DFT results

- rhombohedral Bi3Se4 [R-3m, rhombohedral], ε_[11-20] = -0.8%, uniaxial: PBE+D3(BJ) unit-cell edge length c 36.74 Å, theoretical density 7.898 g/cc, nearest-neighbor distance averaged over all atoms 2.910 Å, d_min(Bi–first shell) 2.863 Å, largest Bi–ligand distance in the first coordination shell 3.149 Å, average strain perpendicular to the loading direction 0.417 % [measured: unstrained Bi3Se4 (R-3m): a = 4.23, c = 40.4 Å (powder XRD)]
- 2H-Ag, (0001) plane strained biaxially by +1.5%: PBE average DOS within approximately ±0.2 eV of the Fermi level 0.295 states/eV per atom, average band velocity magnitude at EF 13.11 10⁵ m/s, strain-induced change in total energy 3.738 meV atom⁻¹, mean biaxial stress (tension positive) 2.219 GPa
- orthorhombic Ni2GeSi [Pmc2_1, orthorhombic], (001) plane strained biaxially by +3%: r2SCAN atomic volume 13.0 A^3/atom
- monoclinic Ni3CoTi4Si4 [Pm, monoclinic]: MACE-MPA-0 (machine-learned potential) bulk elastic modulus 168 GPa
- monoclinic Mo2TaSc [P2/m, monoclinic]: LDA average DOS within approximately ±0.2 eV of the Fermi level 0.982 states/eV per atom, average band velocity magnitude at EF 4.104 10⁵ m/s
- MnGa2SiO6 [P-6m2], at 9 GPa: TPSS average DOS within approximately ±0.2 eV of the Fermi level 0.197 states/eV per atom, spin polarization near the Fermi level -3.12 %, largest local magnetic moment (spin contribution) 3.864 μB
- monoclinic Sn2TiSe6 [C2/m, monoclinic]: optB88-vdW average DOS within approximately ±0.2 eV of the Fermi level 0.327 states/eV per atom
- Ba3O2Se [P-3m1]: LAK formation enthalpy -2.53 eV atom⁻¹
- trigonal Ge3C [P-3m1, trigonal]: LDA unit-cell parameter a 3.698 Å, unit-cell edge length c 12.06 Å, theoretical density 5.346 g/cc, nearest-neighbor distance averaged over all atoms 2.149 Å
- trigonal Mo2S3Se [P3m1, trigonal], shear strain of +3.6% between the [11-20] and [0001] directions: GW (G0W0@PBE) calculated VBM–CBM gap 1.11 eV [measured: Mo2S3Se (alloy, P63/mmc): optical gap 1.79 eV (1 layer, photoluminescence)]
- SnGeSb4Te8 [Cm]: PET-OMat-S+D3(BJ) (machine-learned potential) atomic volume 32.4 A^3/atom
- TaPtSe4 [P2/m], at 3 GPa: PBE+D3(BJ) average DOS within approximately ±0.2 eV of the Fermi level 0.581 states/eV per atom
- rhombohedral ZrSi6C4Ge3 [R3m, rhombohedral]: PBE formation enthalpy 0.09 eV atom⁻¹
- trigonal In5BN6 [P31m, trigonal]: PET-OMat-S (machine-learned potential) bulk elastic modulus 138 GPa
- rhombohedral SnMg2GeO6 [R3, rhombohedral], at 8 GPa: SevenNet-0 (machine-learned potential) (remark: without LO-TO splitting) ω_max(Γ) 666 1/cm
- rhombohedral Ga3In3Sc2O12 [R3, rhombohedral]: PBEsol formation enthalpy -2.23 eV atom⁻¹